First-principles data

| crystal | symmetry | system | method | result | measured |
|---|---|---|---|---|---|
| HfZrC2 | R-3m | Ti substituting for Hf, 1 in 7 | SevenNet-l3i5 (machine-learned potential) | substitution energy 0.55 eV | - |
| (100) rutile titanium dioxide surface | P4_2/mnm, tetragonal | d_slab = 11.5 Å | HSEsol | theoretical VBM–CBM gap 3.62 eV | bulk TiO2 (rutile, P42/mnm): band gap = 3.02 eV |
| Co | - | (111) film, about 8 Å thick | GGA-PBEsol | electronic density of states near the Fermi level (within about 0.2 eV) 0.781 states/eV per atom; spin polarisation near the Fermi level -61.93 %; max. atomic spin moment ms 1.672 μB | - |
| NbTaN | P31m, trigonal | neutral nitrogen vacancy defect (site 1 of 2), supercell of 27 atoms | r²SCAN | mean radial shift ⟨Δr⟩ of the defect's first neighbours (negative if inward) 0.006 Å; greatest distance moved by any host atom 0.022 Å | - |
| (100) D022 vanadium trialuminide surface | I4/mmm, tetragonal | d_slab = 9.4 Å | PW91 | electronic density of states near the Fermi level (within about 0.2 eV) 0.637 states/eV per atom | - |
| CuAl2 | P-3m1, trigonal | neutral carbon at an interstitial site, supercell of 27 atoms | GGA-PBEsol | electronic density of states near the Fermi level (within about 0.4 eV) 0.287 states/eV per atom | - |
| (11-20) Mg2BaP2 surface | P-3m1, trigonal | d_slab = 13.2 Å | r²SCAN | theoretical minimum vertical band gap 1.889 eV | - |
| (101) cadmium indium selenide surface | I-42m, tetragonal | d_slab = 15.5 Å | GGA-PBEsol | average nearest-neighbor distance 2.565 Å; film thickness (nucleus to nucleus) 14.65 Å; minimum atomic pair distance r_min 2.468 Å | - |
| (0001) tellurium-I surface | - | d_slab = 11.9 Å | HSE03 | theoretical VBM–CBM gap 0.38 eV | bulk Te (P3221): band gap = 0.33 eV |
| CaCdF4 | Pmmn | - | GGA-PBE | V/N 13.8 Å³/atom | - |
| InAgKCsCl6 | F-43m, cubic | - | r²SCAN | electron effective mass 0.30 mₑ | - |
| In5AlP3As3 | Pm, monoclinic | - | GGA-PBEsol | theoretical VBM–CBM gap 0.41 eV | - |
| Mo2WTa3 | Amm2, orthorhombic | - | GGA-PBEsol | ΔEf -0.09 eV per atom | - |
| (11-20) calcium hydride chloride surface | P6_3/mmc, hexagonal | d_slab = 3.8 Å | HSE06@PBE | theoretical VBM–CBM gap 4.61 eV | - |
| TiCu6Al | Pmm2 | - | SCAN | electronic density of states near the Fermi level (within about 0.4 eV) 0.422 states/eV per atom | - |
| CuCd3Th8 | P422, tetragonal | - | r²SCAN+SOC | electronic density of states near the Fermi level (within about 0.4 eV) 1.087 states/eV per atom | - |